LaY2Si6 (R-3m)
functional: sX-LDA
calculated band gap: 0.00 eV

AlCuNbRh (P4mm)
functional: HISS+SOC
calculated band gap: 0.00 eV

ordered In0.8Ga0.2As0.2Sb0.8 (Imm2), +2.4% biaxial strain in the (001) plane, other dimensions held
functional: GGA-PBEsol
calculated band gap: 0.00 eV

F6SnSr (P312), +3.6% shear strain between [11-20] and [1-100]
functional: HSE
calculated band gap: 8.03 eV

Cu3Ta (P6_3/mmc)
functional: LAK
calculated band gap: 0.00 eV

ZnGa2Se4 (P-42m)
functional: WC
calculated band gap: 1.08 eV
experiment: ZnGa2Se4 (defective stannite, I-42m): band gap = 2.32 eV (single crystal, 298 K, optical absorption)

ordered In0.2Ga0.8Sb (R3m), +2.4% biaxial strain in the (0001) plane
functional: HSE
calculated band gap: 0.21 eV

ordered Mg0.125Cd0.875S0.125Se0.875 (P3m1), -1% biaxial strain in the (0001) plane
functional: GGA-PBEsol
calculated band gap: 0.65 eV

ZrNb3CN3 (Amm2)
functional: GGA-PBEsol
calculated band gap: 0.00 eV

ordered Ca2AsCl0.5Br0.5 (P2/m)
functional: HSE
calculated band gap: 2.19 eV

Ge3Si6C (Cm)
functional: HSE
calculated band gap: 0.58 eV

ordered YAl0.5In0.5O3 (Cm)
functional: DD-r2SCANH
calculated band gap: 5.54 eV

AgBiPb (P6_3mc)
functional: HSE
calculated band gap: 0.00 eV

BeCd2O3 (Imm2), -2.4% biaxial strain in the (001) plane
functional: GGA-PBEsol
calculated band gap: 0.42 eV

ordered Mg2PdSn0.5Ge0.5 (P-6m2)
functional: GGA-PBEsol
calculated band gap: 0.00 eV

AuCl2HRb4 (P2/m), on the lattice of Cs4AuHCl2
functional: r2SCAN0
calculated band gap: 3.93 eV

Ta2MoN3 (R32), +2% uniaxial strain along [0001]
functional: r²SCAN
calculated band gap: 0.00 eV

Co3Cu2NiSn2 (Fmmm)
functional: rVV10
calculated band gap: 0.00 eV

InPd2Zr (P6_3/mmc)
functional: optB86b-vdW
calculated band gap: 0.00 eV
experiment: InPd2Zr (Heusler, Fm-3m): band gap = 0 eV (a metal, no gap)

Hg2Ge2P3As (C2)
functional: DFT-LDA
calculated band gap: 0.00 eV

Hf2Se2TeS (Pm)
functional: HSE03
calculated band gap: 0.27 eV

Cd5Se3Te2 (Imm2)
functional: HSE
calculated band gap: 1.30 eV
experiment: CdSe0.6Te0.4 (hexagonal, P63mc): band gap = 1.55 eV (film, optical absorption)

FrHO (Cmc2_1)
functional: HSE
calculated band gap: 4.45 eV

ordered CdS0.5Se0.5 (P-4m2), +4.5% biaxial strain in the (110) plane, other dimensions held
functional: GW (G0W0@HSE06)
calculated band gap: 1.67 eV